Computed values

Crystal & Space group & Case & observed & Theory & Result \\
\hline
Co$_{2}$PdNiGe$_{4}$ & Pm, monoclinic & Cu atom occupying a Co lattice site (CuCo) (6-fold site), Cu doping level: 12.5% & - & PBEsol & lattice constant a 5.454 Å; lattice constant b 3.351 Å; lattice constant c 5.974 Å; mean distance from the doped site to its 6 nearest neighbours 2.443 Å; change in volume per atom 0.580 % \\
MgPbS$_{2}$ & Pmmn, orthorhombic & - & - & r²SCAN & lattice constant a 3.851 Å; lattice constant b 5.743 Å; lattice constant c 8.058 Å; density 5.510 g/cm³; mean distance to the nearest neighbour 2.663 Å; shortest distance between two atoms 2.588 Å \\
Ni2In3 & P-3m1 & - & a = 4.39 Å (experimental value quoted from a crystallographic compilation) & LDA & lattice constant a 4.303 Å; lattice constant c 5.235 Å \\
CaHfSi$_{2}$ & Amm2, orthorhombic & - & - & LDA & lattice constant a 3.673 Å; lattice constant b 3.998 Å; lattice constant c 10.14 Å; density 6.126 g/cm³; mean distance to the nearest neighbour 2.590 Å; shortest distance between two atoms 2.421 Å \\